DFT results

compound & symmetry & case & observed & theory & remark & result \\
\hline
Hf3CO2 & Immm, No. 71 & ε_biax = +1% in the (001) plane & - & CHGNet 0.3.0 (machine-learned potential) & - & frequency of the lowest Γ-point optical mode (negative values denote imaginary frequencies) -133.1 1/cm \\
TiMoTe4 & Pmmn & on the lattice of ZrMoTe4 & - & HSE06 & - & D(E) averaged from about 0.4 eV below to about 0.4 eV above E_F 0.410 states/eV per atom \\
LuTa2Ge2 & I4/mmm, No. 139 & - & - & r²SCAN & - & D_calc 11.95 g/cm³; mean distance to the closest neighbouring atom 2.647 Å; a 3.999 Å; cell parameter along the c axis 11.86 Å; mean distance between the lutetium site and the 8 closest atoms 3.075 Å \\
YAlO3 & P63cm & - & YAlO3 (Pnma): refractive index 1.95, size of the birefringence 0.017 (single crystal, at 589 nm); YAlO3 (orthorhombic distorted perovskite (Pbnm), Pnma): electronic permittivity 3.7 (single crystal, along c, 300 K, spectroscopic ellipsometry) & r2SCAN+D3(BJ)-ATM & - & average electronic part of the relative permittivity 3.537; directionally averaged long-wavelength refractive index 1.881; extraordinary minus ordinary refractive index -0.043 \\
ordered NdP0.5Sb0.5 & P4/mmm, No. 123 & - & - & PBEsol & not the ground state; doubtful & D(E) averaged from about 0.2 eV below to about 0.2 eV above E_F 1.929 states/eV per atom \\
stannite Cu2CdSiTe4 & - & -1% uniaxial deformation along [100] & - & sX-LDA & - & cell volume per atom 27.5 Å³/atom \\
LaPdGaAl & R3m, No. 160 & - & - & HSE06 & doubtful: it includes the strain energy of another functional's geometry & ΔH_f -0.85 eV atom⁻¹ \\
β-CsSiH3 & - & - & - & r²SCAN & without LO-TO splitting & maximum zone-center phonon frequency (no LO-TO splitting) 1955 1/cm \\
ZrAlGa2 & P4/mmm, No. 123 & keeping the ZrZnGa2 lattice & - & r2SCAN+SOC & - & D(E) averaged from about 0.2 eV below to about 0.2 eV above E_F 0.413 states/eV per atom; Fermi-surface average of v_F 7.594 10⁵ m/s \\
BeZn2Te3 & P3m1 & at 1.5 GPa & - & PET-MAD-S 1.6+D3(BJ) (machine-learned potential) & without LO-TO splitting & maximum zone-center phonon frequency (no LO-TO splitting) 477 1/cm \\
Pt3S4TeSe & Cm, No. 8 & - & - & r2SCAN+D3(BJ) & - & highest Γ-point phonon frequency of the simulation cell 339.5 1/cm; energy of mixing ΔE_mix (reference states: Pt3S4Te2 and Pt3S4Se2, both in space group C2/m) 2.724 meV per atom \\
Ga2S2Te & I4_1md, No. 109 & uniaxial ε_[100] = +3%, ε_⊥ = 0 & - & r²SCAN & - & ε(0) 8.4 \\
Zn3Se2Te & P3m1, No. 156 & - & - & PBEsol & - & cell volume per atom 24.1 Å³/atom \\
LaCuGa2 & R-3m, No. 166 & keeping the LaAuGa2 lattice & - & LDA & - & computed band gap 0.00 eV \\
Ba2F5 & Ibam, No. 72 & - & - & SOGGA & - & D(E) averaged from about 0.4 eV below to about 0.4 eV above E_F 0.949 states/eV per atom \\
Al4S4TeSe & Cm & -3% biaxial strain in the (100) plane & - & r2SCAN+D3(BJ) & - & frequency of the lowest Γ-point optical mode (negative values denote imaginary frequencies) 41.92 1/cm \\